Computed values

Crystal, Space group, Case, Theory, Remark, Result, experimental value
cubic Al4As3P, P-43m, "neutral P vacancy, simulation box of 32 atoms", TPSS, -, net spin moment of the cell 1 μB; largest spin moment on one atom 0.041 μB, -
orthorhombic Ta2O5 (ditantalum pentoxide), Pmmn, -, PET-OMAD-S+D3(BJ) (machine-learned potential), doubtful, volume 13.7 Å³ per atom, Ta2O5 (Pmmm): volume = 12.73 Å³/atom (diffraction)
TiWCu4, F-43m, -, PBE, -, lattice constant a 6.842 Å, -
Al3InP2As2, Fmm2, -, GFN1-xTB (tight binding), -, highest zone-centre vibration of the computed cell 405.4 cm⁻¹; energy of mixing from In2PAs and Al2PAs in the P-4m2 structure -172.4 meV/atom, -
hexagonal perovskite caesium magnesium chloride, -, "Rb-for-Cs substitution, 1/6 substitution", PBEsol, doubtful: it includes the strain energy of another functional's geometry, substitution energy 0.22 eV, -
monoclinic NaFeO2 (sodium ferrite), C2/m, "Ni-for-Fe substitution, 1/8 substitution", r²SCAN, doubtful: it includes the strain energy of another functional's geometry, substitution energy 1.81 eV, -
(010)-oriented monoclinic Cs2KRbS6 surface, Cm, film 15.3 angstroms in thickness, r²SCAN, -, calculated smallest direct gap 1.740 eV, -
Cs2Rb2Cl3Br, Pmm2, "neutral Cl-on-Br antisite, under +0.8% of biaxial strain in the (100) plane ({110} on the underlying tetragonal axes), 32-atom cell, from the pure elements", r²SCAN, doubtful: it includes the strain energy of another functional's geometry, defect formation energy -0.25 eV, -
spinel manganese gallium oxide, -, "neutral Mn vacancy, 28 atoms per supercell, pure elements as reference", PBE, -, defect formation energy 3.56 eV, -
monoclinic Si4VW, C2/m, -, MACE-MPA-0 (machine-learned potential), -, lowest optical phonon at the zone centre (negative if imaginary) 163.9 cm⁻¹, -
rhombohedral Al4Cu2Ni, R3m, -, PBE, -, lattice constant a 2.757 Å; lattice constant c 45.11 Å; density 4.926 g/cm³; mean distance to the nearest neighbour 2.581 Å; shortest distance between two atoms 2.441 Å, -
trigonal GaP (gallium monophosphide), P3m1, "Zn-for-Ga substitution, 1/18 substitution", LDA, doubtful: it includes the strain energy of another functional's geometry, substitution energy 0.74 eV, -
Ga4P3As, Amm2, -, GFN1-xTB (tight binding), -, volume 22.8 Å³ per atom, -
(001)-oriented BC8 carbon surface, -, 4.5 Å thick hydrogen-passivated film, HSE06@PBE, -, calculated band gap 3.65 eV, bulk C (phase not stated): band gap = 5.47 eV (300 K)
(100)-oriented tetragonal CoHfNiSi2 surface, I-4m2, film 7.4 angstroms in thickness, LDA, doubtful: it includes the strain energy of another functional's geometry, surface energy 2.69 J/m², -
(11-20)-oriented trigonal AlGaP2 surface, P3m1, film 5.8 angstroms in thickness, TPSS, -, electron affinity 4.54 eV, -
hexagonal C2SiTa, P63mc, "neutral C vacancy (next to 1 Si and 3 Ta), 32 atoms per supercell, pure elements as reference", PET-OMat-S (machine-learned potential), -, defect formation energy 0.75 eV, -
(10-10)-oriented rhombohedral LaNaTe2 surface, R-3m, film 6.6 angstroms in thickness, PBEsol, -, electron affinity 3.08 eV, -
(110)-oriented cubic MnZn surface, Pm-3m, film 8.3 angstroms in thickness, PBEsol, -, surface energy 1.90 J/m², -
LuAl3, P63/mmc, "(0001) surface, 4.6 Å film", r²SCAN, -, mean distance to the nearest neighbour 2.724 Å; distance between the film's outermost nuclei 2.348 Å; shortest distance between two atoms 2.674 Å, -
(110)-oriented tetragonal CoFe2Ni surface, P4/mmm, film 3.6 angstroms in thickness, PBE, -, work function 4.67 eV, -
Cd3ZnS4, P-43m, -, PBEsol+U, -, volume 23.4 Å³ per atom, -
(11-20)-oriented rhombohedral CdPbSe2 surface, R-3m, film 4.2 angstroms in thickness, HSE06@PBE, -, electron affinity 3.22 eV, -
AsPSi2, -, free-standing 2D crystal, PBE, doubtful, ionization potential 5.54 eV, -